We ran DFT-HSE06 on K₂Na₃Cd₅O₅F₅ (space group Pmm2, orthorhombic) and found that its calculated band gap is 1.5 eV. When V₄Os₂BeSi (space group Pm, monoclinic) is calculated with DFT-r2SCAN, the magnetic moment is 0.0 μB per atom. We ran DFT-r2SCAN on Li2Ag4S3 (space group I-42m) and found that its magnetic moment is 0.0 μB per atom. When Cs₂NiFeO₄ (space group P1̄, triclinic) is calculated with r²SCAN+U, the largest atomic magnetic moment is 3.62 μ_B, the magnetization is 0.00 T and the energy of the lowest non-ferromagnetic order relative to the ferromagnetic state is -4 meV per magnetic atom. We ran DFT-r2SCAN on BaFeO3 (space group R3m) and found that its E_f is -2.2 eV/atom. When ZrTi₂N₃I₃ (space group Pmmn, orthorhombic) is calculated with DFT-PBE, the calculated minimum direct band gap is 0.28 eV. We ran DFT-r2SCAN on La₂Os₂I (space group P6₃/mmc, hexagonal) and found that its mass per unit volume is 8.92 g/cc, its cohesive energy of the solid is 5.78 eV/atom and its D(EF) is 1.20 per eV per atom. When GdBiCo2O6 (space group Pmc21) is calculated with DFT-r2SCAN, the largest atomic magnetic moment is 6.86 μ_B, the magnetization is 0.76 T and the energy of the lowest non-ferromagnetic order relative to the ferromagnetic state is -1 meV per magnetic atom. When TlF (space group Pbcm) is calculated with PBE0, the calculated minimum direct band gap is 5.17 eV and the mass per unit volume is 7.41 g/cc. In experiments on it, the density is 8.23 g/cm³ (277 K). We ran DFT-r2SCAN on KNaTiO₃ (space group C2/c, monoclinic) and found that its mass per unit volume is 3.07 g/cc, its decomposition energy (negative if stable) is -21 meV atom⁻¹ and its cohesive energy of the solid is 5.20 eV/atom. When GeVO₃ (space group R3c, rhombohedral) is calculated with r²SCAN+U (remark: the magnetic order is undecided), the largest atomic magnetic moment is 2.18 μ_B, the magnetization is 0.68 T, the absolute spin polarisation at the Fermi level is 88 % and the energy of the lowest non-ferromagnetic order relative to the ferromagnetic state is 2.5 meV per magnetic atom. When Co₂PtCl₆ (space group P3̄m1, trigonal) is calculated with r²SCAN+U (remark: the magnetic order is undecided), the largest atomic magnetic moment is 2.68 μ_B, the magnetization is 0.23 T and the energy of the lowest non-ferromagnetic order relative to the ferromagnetic state is -1 meV per magnetic atom. When Ti2TaO6Br (space group Cmcm) is calculated with r²SCAN+rVV10, the mass per unit volume is 5.49 g/cc, the decomposition energy (negative if stable) is 17 meV atom⁻¹ and the cohesive energy of the solid is 6.70 eV/atom. When NaAg2SI (space group Amm2) is calculated with r²SCAN+rVV10, the magnetic moment is 0.0 μB per atom. We ran DFT-r2SCAN on Cu2S (space group C2/c) and found that its cell volume per atom is 16 Å³ per atom. In experiments on Cu2S (P43212), the volume is 15.02 Å³/atom (diffraction). We ran DFT-r2SCAN on Co₂Cr₃MoS₈ (space group R3̄m, rhombohedral) and found that its E_f is -0.9 eV/atom. When MnMo₂O₄ (space group Fd3̄m, cubic) is calculated with r²SCAN+U, the mass per unit volume is 5.87 g/cc. We ran DFT-r2SCAN on HfTaTc2 (space group Fm-3m) and found that its B0 is 233 GPa. We ran DFT-r2SCAN on LiNiMn₂O₆ (space group C2/m, monoclinic) and found that its E_f is -1.8 eV/atom. We ran DFT-r2SCAN on Cs₂SrBrCl₃ (space group Pnma, orthorhombic) and found that its cell volume per atom is 41 Å³ per atom. When Rb₃CuZrS₄ (space group Cm, monoclinic) is calculated with DFT-r2SCAN, the magnetic moment is 0.0 μB per atom. When RbReN2S (space group Pbcm) is calculated with DFT-r2SCAN, the modulus of elasticity in shear is 7 GPa and the modulus of elasticity is 19 GPa. We ran r²SCAN+rVV10 on NaSnPS (space group I2₁2₁2₁, orthorhombic) and found that its magnetic moment is 0.0 μB per atom. When L12 LaPb₃ is calculated with DFT-PBE, the cell volume per atom is 31 Å³ per atom. As measured, LaPb3 (Pm-3m) has a volume of 29.52 Å³/atom (diffraction). We ran DFT-r2SCAN on FeSbTe (space group P2₁/c, monoclinic) and found that its modulus of elasticity in shear is 81 GPa and its modulus of elasticity is 192 GPa. When Ba₂HOCl (space group Cmme, orthorhombic) is calculated with r²SCAN+rVV10, the cell volume per atom is 24 Å³ per atom. When RbHg₂F₃ (space group P4/mmm, tetragonal) is calculated with DFT-HSE06, the E_f is -1.6 eV/atom. We ran r²SCAN+U on CoFeO₃ (space group R3c, rhombohedral) and found that its magnetic moment is 0.0 μB per atom. We ran r²SCAN+U+rVV10 on spinel calcium ferrite and found that its E_f is -2.1 eV/atom. In experiments on CaFe2O4 (Pnma), the formation enthalpy is -1530.9 kJ/mol, or -2.2667 eV/atom (298 K). We ran r²SCAN+rVV10 on Cs3P7 (space group R3) and found that its mass per unit volume is 2.96 g/cc, its decomposition energy (negative if stable) is 71 meV atom⁻¹ and its cohesive energy of the solid is 3.20 eV/atom. When La₂Cd₉Bi₈ (space group Pm, monoclinic) is calculated with DFT-r2SCAN, the mass per unit volume is 7.85 g/cc, the decomposition energy (negative if stable) is 60 meV atom⁻¹, the cohesive energy of the solid is 2.11 eV/atom and the D(EF) is 0.10 per eV per atom. When Sr₂MnReO₆ (space group I4/mmm, tetragonal) is calculated with DFT-r2SCAN, the E_f is -2.5 eV/atom.